Simulation summary

When Lu2InN3 (P-3m1) is calculated with GGA-PBEsol (remark: without LO-TO splitting), the highest zone-center phonon frequency is 579 cm⁻¹.

We ran GGA-PBEsol on zinc-blende ZnS (F-43m) (remark: without LO-TO splitting) and found that its highest zone-center phonon frequency is 280 cm⁻¹. As measured, it has a highest zone-centre phonon of 277 cm⁻¹ (Raman scattering at room temperature).

When MoSi2-type HfPd2 is calculated with GGA-PBEsol (remark: without LO-TO splitting), the highest zone-center phonon frequency is 193 cm⁻¹.

We ran r²SCAN on Ti3W3Al2 (R32) (remark: without LO-TO splitting) and found that its highest zone-center phonon frequency is 341 cm⁻¹.

When SrGaSiH (P3m1) is calculated with PET-OMAD-S (machine-learned potential) (remark: without LO-TO splitting), the highest zone-center phonon frequency is 1082 cm⁻¹.

We ran r²SCAN on NiCuRu (P3m1) (remark: without LO-TO splitting) and found that its highest zone-center phonon frequency is 273 cm⁻¹.

When YAgSb2 (P4/nmm) is calculated with PET-OMAD-S (machine-learned potential) (remark: without LO-TO splitting), the highest zone-center phonon frequency is 166 cm⁻¹.

We ran PET-OMat-S (machine-learned potential) on Cd2ZnSeTe2 (I-4m2) (remark: without LO-TO splitting) and found that its highest zone-center phonon frequency is 178 cm⁻¹.

When OsO2 (P42/mnm) is calculated with PET-OMAD-S (machine-learned potential) (remark: without LO-TO splitting), the highest zone-center phonon frequency is 728 cm⁻¹. When OsO2 (P42/mnm) is measured, the highest zone-centre phonon is 725 cm⁻¹ (single crystal, 295 K, Raman).

We ran GGA-PBEsol on alpha-hafnium metal (sheared by +3% between the [0001] and [11-20] axes) (remark: without LO-TO splitting) and found that its highest zone-center phonon frequency is 107 cm⁻¹.

When NiAs-type PtSn (at p = 6 GPa) is calculated with LDA (remark: without LO-TO splitting), the highest zone-center phonon frequency is 212 cm⁻¹.

When zinc-blende beryllium monosulfide (F-43m) (uniaxial strain ∥ [111]: +3%) is calculated with GGA-PBE (remark: without LO-TO splitting), the highest zone-center phonon frequency is 554 cm⁻¹.

When MoCu (P4/nmm) is calculated with GGA-PBEsol (remark: without LO-TO splitting), the highest zone-center phonon frequency is 282 cm⁻¹.

We ran GGA-PBEsol on half-Heusler MgCuBi (remark: without LO-TO splitting) and found that its highest zone-center phonon frequency is 195 cm⁻¹.

When cubic trilithium bismuthide is calculated with GGA-PBEsol (remark: without LO-TO splitting), the highest zone-center phonon frequency is 321 cm⁻¹.

When rock-salt hafnium(III) nitride (Fm-3m) (uniaxial strain ∥ [001]: +2%) is calculated with SevenNet-l3i5 (machine-learned potential) (remark: without LO-TO splitting), the highest zone-center phonon frequency is 444 cm⁻¹.

We ran r²SCAN on B2 AgCd (at p = 6 GPa) (remark: without LO-TO splitting) and found that its highest zone-center phonon frequency is 151 cm⁻¹.

We ran GGA-PBEsol on fluorite-type cobalt disilicide (Fm-3m) (remark: without LO-TO splitting) and found that its highest zone-center phonon frequency is 344 cm⁻¹.

When BaHgO2 (R-3m) is calculated with GGA-PBE (remark: without LO-TO splitting), the highest zone-center phonon frequency is 604 cm⁻¹.

We ran GGA-PBEsol on hcp metallic silver (P63/mmc) (under biaxial strain of +1% in the (0001) plane, other dimensions fixed) (remark: without LO-TO splitting) and found that its highest zone-center phonon frequency is 172 cm⁻¹.

We ran PET-OMAD-S (machine-learned potential) on NbW3 (Pm-3m) (remark: without LO-TO splitting) and found that its highest zone-center phonon frequency is 238 cm⁻¹.

When LiPt (P-6m2) is calculated with GGA-PBEsol (remark: without LO-TO splitting), the highest zone-center phonon frequency is 436 cm⁻¹.

We ran GGA-PBEsol on KMgBi (P4/nmm) (remark: without LO-TO splitting) and found that its highest zone-center phonon frequency is 249 cm⁻¹.

When WV2Ru (Fm-3m) is calculated with PET-OMAD-S (machine-learned potential) (remark: without LO-TO splitting), the highest zone-center phonon frequency is 267 cm⁻¹.